Benchmark for manaksite (KNaMnSi4O10)

Volume. Experiment gives 13.92 Å³/atom (diffraction). Calculations give 13.95 Å³/atom with r2SCAN+U.

Density. Experiment gives 2.73 g/cm³ (manaksite, measured specific gravity) and 2.71 g/cm³ (manaksite, calculated from X-ray cell). Calculations give 2.73 g/cm³ with r2SCAN+U.